[r2SCAN] K2Sb4S7 (C2/c): lattice constant a = 10.20 Å, lattice constant b = 8.060 Å, lattice constant c = 17.76 Å, β of the conventional cell = 94.69 °; vs experimental value: a = 10.13, b = 7.95, c = 17.63 Å (crystal structure determination, on the paper's own axes)
[PBE] Ga4PAs3 (I-42m): lattice constant a = 5.686 Å, lattice constant c = 11.37 Å
[PBE] Sn2GeSi (C2/m): lattice constant a = 14.19 Å, lattice constant b = 4.307 Å, lattice constant c = 7.583 Å, density = 4.921 g/cm³, mean distance to the nearest neighbour = 2.554 Å, β of the conventional cell = 99.89 °
[LDA] AuGaTe2 (P3m1): lattice constant a = 4.381 Å, lattice constant c = 7.042 Å, density = 7.403 g/cm³, mean distance to the nearest neighbour = 2.630 Å, shortest distance between two atoms = 2.583 Å
[PBE] In8Se5S3, sheet: lattice constant a = 4.008 Å, lattice constant b = 13.87 Å, mean distance to the nearest neighbour = 2.604 Å, height between the outermost atoms = 5.481 Å, mean distance from In to its 4 nearest neighbours = 2.674 Å
[r2SCAN] TaNbN (P31m), S substituting for N (site 1 of 2), 1 in 9: lattice constant a = 5.362 Å, lattice constant c = 4.994 Å, mean distance from the doped site to its 6 nearest neighbours = 2.322 Å, change in volume per atom = 3.125 %
[r2SCAN] Na2BaS2 (P-3m1): lattice constant a = 4.571 Å, lattice constant c = 7.451 Å, density = 3.047 g/cm³, mean distance to the nearest neighbour = 2.891 Å, shortest distance between two atoms = 2.811 Å
[PBEsol] alpha-ZrSi: lattice constant a = 6.945 Å, lattice constant b = 3.772 Å, lattice constant c = 5.279 Å, density = 5.731 g/cm³, mean distance to the nearest neighbour = 2.587 Å, shortest distance between two atoms = 2.458 Å; vs experimental value: a = 6.968, b = 3.778, c = 5.291 Å (diffraction, on the paper's own axes), density = 5.66 g/cm³ (FeB type)